Simulation summary

W in Im-3m, uniaxial strain ε = +0.5% along [111] by DFT (PBEsol) => basal-plane ρe-ph at 300 K 5.132 uOhm cm, ρc (phonon-limited, 300 K) 5.163 uOhm cm, electron-phonon interaction constant lambda 0.300, mean free path of electrons at 300 K 17.25 nm; vs lab value: unstrained W (Im-3m): resistivity = 5.5 μΩ cm (293 K); unstrained W (bcc, Im-3m): resistivity = 5.65 μΩ cm (293 K), electron–phonon coupling constant = 0.25
Pd₃Cu in P6₃/mmc by r2SCAN meta-GGA => basal-plane ρe-ph at 300 K 9.581 uOhm cm, ρc (phonon-limited, 300 K) 22.09 uOhm cm, electron-phonon interaction constant lambda 0.333, mean free path of electrons at 300 K 9.835 nm
Ti3C2Si in P63/mmc by DFT (PBEsol) => basal-plane ρe-ph at 300 K 14.13 uOhm cm, ρc (phonon-limited, 300 K) 19.33 uOhm cm, electron-phonon interaction constant lambda 0.282, mean free path of electrons at 300 K 10.97 nm; vs lab value: resistivity = 22 μΩ cm (295 K), resistivity = 22 μΩ cm (312 MAX phase, 300 K)
CoNi₂Si₆ in P-3m1 by r2SCAN meta-GGA => basal-plane ρe-ph at 300 K 6.088 uOhm cm, ρc (phonon-limited, 300 K) 7.379 uOhm cm, electron-phonon interaction constant lambda 0.170, mean free path of electrons at 300 K 31.80 nm
SrPtAl in P-62m, in the unit cell of CaPtAl by DFT (PBEsol) => basal-plane ρe-ph at 300 K 44.09 uOhm cm, ρc (phonon-limited, 300 K) 50.07 uOhm cm, electron-phonon interaction constant lambda 0.492, mean free path of electrons at 300 K 6.001 nm
TaNbC in P31m by r2SCAN meta-GGA => basal-plane ρe-ph at 300 K 40.59 uOhm cm, ρc (phonon-limited, 300 K) 27.95 uOhm cm, electron-phonon interaction constant lambda 0.339, mean free path of electrons at 300 K 6.014 nm
LuZrN2 in R-3m by r2SCAN meta-GGA => basal-plane ρe-ph at 300 K 14.35 uOhm cm, ρc (phonon-limited, 300 K) 14.39 uOhm cm, electron-phonon interaction constant lambda 0.505, mean free path of electrons at 300 K 8.054 nm
AgZr₆Al in P4/mmm, in the unit cell of MgZr₆Al by DFT (PBEsol) => basal-plane ρe-ph at 300 K 64.99 uOhm cm, ρc (phonon-limited, 300 K) 82.35 uOhm cm, electron-phonon interaction constant lambda 0.609, mean free path of electrons at 300 K 2.529 nm
TaPd₂Zn in P4/mmm by r2SCAN meta-GGA => basal-plane ρe-ph at 300 K 12.28 uOhm cm, ρc (phonon-limited, 300 K) 10.52 uOhm cm, electron-phonon interaction constant lambda 0.322, mean free path of electrons at 300 K 9.924 nm
TaZrC in P31m, on the lattice of TaNbC by r2SCAN meta-GGA => basal-plane ρe-ph at 300 K 78.14 uOhm cm, ρc (phonon-limited, 300 K) 71.38 uOhm cm, electron-phonon interaction constant lambda 0.504, mean free path of electrons at 300 K 3.140 nm
Hf₂N in I4₁/amd by r2SCAN meta-GGA => basal-plane ρe-ph at 300 K 52.85 uOhm cm, ρc (phonon-limited, 300 K) 40.65 uOhm cm, electron-phonon interaction constant lambda 0.561, mean free path of electrons at 300 K 4.082 nm
hexagonal NbB₂ by DFT (PBEsol) => basal-plane ρe-ph at 300 K 8.637 uOhm cm, ρc (phonon-limited, 300 K) 8.340 uOhm cm, electron-phonon interaction constant lambda 0.685, mean free path of electrons at 300 K 7.708 nm; vs lab value: resistivity = 32 μΩ cm (300 K), resistivity = 12 μΩ cm (C32, hexagonal), electron–phonon coupling constant = 0.36 (polycrystal, by McMillan's formula, McMillan formula from calorimetric Tc and Debye temperature)
In₃Te in R-3m by DFT (PBEsol) => basal-plane ρe-ph at 300 K 24.88 uOhm cm, ρc (phonon-limited, 300 K) 20.86 uOhm cm, electron-phonon interaction constant lambda 0.837, mean free path of electrons at 300 K 6.115 nm
Zr₃CN in R-3 by r2SCAN meta-GGA => basal-plane ρe-ph at 300 K 129.7 uOhm cm, ρc (phonon-limited, 300 K) 114.6 uOhm cm, electron-phonon interaction constant lambda 0.897, mean free path of electrons at 300 K 1.544 nm
Nb₂VRh in P4/mmm by r2SCAN meta-GGA => basal-plane ρe-ph at 300 K 39.15 uOhm cm, ρc (phonon-limited, 300 K) 64.25 uOhm cm, electron-phonon interaction constant lambda 0.709, mean free path of electrons at 300 K 3.175 nm
Mg2V4CN in P-3m1 by r2SCAN meta-GGA => basal-plane ρe-ph at 300 K 46.55 uOhm cm, ρc (phonon-limited, 300 K) 48.20 uOhm cm, electron-phonon interaction constant lambda 0.316, mean free path of electrons at 300 K 4.945 nm
W₂Cu₃Zn in P4/mmm, in the unit cell of W₂Ir₃Zn by DFT (PBEsol) => basal-plane ρe-ph at 300 K 13.80 uOhm cm, ρc (phonon-limited, 300 K) 39.33 uOhm cm, electron-phonon interaction constant lambda 0.487, mean free path of electrons at 300 K 7.622 nm
SrCuSn₃ in I4mm by r2SCAN meta-GGA => basal-plane ρe-ph at 300 K 14.24 uOhm cm, ρc (phonon-limited, 300 K) 91.82 uOhm cm, electron-phonon interaction constant lambda 0.441, mean free path of electrons at 300 K 10.35 nm
Ti2Nb2C3 in I4/mmm by r2SCAN meta-GGA => basal-plane ρe-ph at 300 K 27.75 uOhm cm, ρc (phonon-limited, 300 K) 46.77 uOhm cm, electron-phonon interaction constant lambda 0.531, mean free path of electrons at 300 K 3.790 nm
Zr₄NiSn in I422, in the unit cell of Zr₄NiGe by DFT (PBEsol) => basal-plane ρe-ph at 300 K 120.4 uOhm cm, ρc (phonon-limited, 300 K) 70.90 uOhm cm, electron-phonon interaction constant lambda 0.577, mean free path of electrons at 300 K 2.044 nm
BaAuGe in P6₃/mmc by DFT (PBEsol) => basal-plane ρe-ph at 300 K 42.90 uOhm cm, ρc (phonon-limited, 300 K) 294.0 uOhm cm, electron-phonon interaction constant lambda 0.813, mean free path of electrons at 300 K 2.630 nm
CuNi₂InSb in P3m1 by r2SCAN meta-GGA => basal-plane ρe-ph at 300 K 8.424 uOhm cm, ρc (phonon-limited, 300 K) 23.45 uOhm cm, electron-phonon interaction constant lambda 0.222, mean free path of electrons at 300 K 12.78 nm
ZrVNb₂N₄ in P3m1, in the unit cell of ZrTaNb₂N₄ by DFT (PBEsol) => basal-plane ρe-ph at 300 K 26.27 uOhm cm, ρc (phonon-limited, 300 K) 175.7 uOhm cm, electron-phonon interaction constant lambda 0.223, mean free path of electrons at 300 K 7.938 nm
Ti₄VIr₃ in I4/mmm by r2SCAN meta-GGA => basal-plane ρe-ph at 300 K 31.07 uOhm cm, ρc (phonon-limited, 300 K) 43.69 uOhm cm, electron-phonon interaction constant lambda 0.202, mean free path of electrons at 300 K 11.17 nm
HfIrAu₂ in P4/mmm by r2SCAN meta-GGA => basal-plane ρe-ph at 300 K 28.53 uOhm cm, ρc (phonon-limited, 300 K) 80.39 uOhm cm, electron-phonon interaction constant lambda 0.510, mean free path of electrons at 300 K 4.326 nm
LaRh₂Zn₄ in I4/mmm, in the unit cell of LaRh₂Cu₄ by r2SCAN meta-GGA => basal-plane ρe-ph at 300 K 21.03 uOhm cm, ρc (phonon-limited, 300 K) 42.98 uOhm cm, electron-phonon interaction constant lambda 0.459, mean free path of electrons at 300 K 6.080 nm
Zr₂NS in P6₃/mmc, in the unit cell of Zr₂CS by r2SCAN meta-GGA => basal-plane ρe-ph at 300 K 26.20 uOhm cm, ρc (phonon-limited, 300 K) 69.14 uOhm cm, electron-phonon interaction constant lambda 0.730, mean free path of electrons at 300 K 3.914 nm
Ti₂TaW₂N₅ in P3m1 by r2SCAN meta-GGA => basal-plane ρe-ph at 300 K 49.04 uOhm cm, ρc (phonon-limited, 300 K) 331.6 uOhm cm, electron-phonon interaction constant lambda 0.445, mean free path of electrons at 300 K 3.475 nm
OsB in I41md by r2SCAN meta-GGA => basal-plane ρe-ph at 300 K 24.24 uOhm cm, ρc (phonon-limited, 300 K) 21.19 uOhm cm, electron-phonon interaction constant lambda 0.589, mean free path of electrons at 300 K 4.662 nm
Mo2SnC in P-6m2, on the lattice of Mo2GaC by r2SCAN meta-GGA => basal-plane ρe-ph at 300 K 26.76 uOhm cm, ρc (phonon-limited, 300 K) 43.23 uOhm cm, electron-phonon interaction constant lambda 1.067, mean free path of electrons at 300 K 2.587 nm
Ti₃Mo₄ in R-3m by r2SCAN meta-GGA => basal-plane ρe-ph at 300 K 46.44 uOhm cm, ρc (phonon-limited, 300 K) 38.12 uOhm cm, electron-phonon interaction constant lambda 0.863, mean free path of electrons at 300 K 2.290 nm
ZrTiBSe in P-6m2, on the lattice of ZrTiCSe by r2SCAN meta-GGA => basal-plane ρe-ph at 300 K 21.32 uOhm cm, ρc (phonon-limited, 300 K) 76.60 uOhm cm, electron-phonon interaction constant lambda 0.378, mean free path of electrons at 300 K 5.229 nm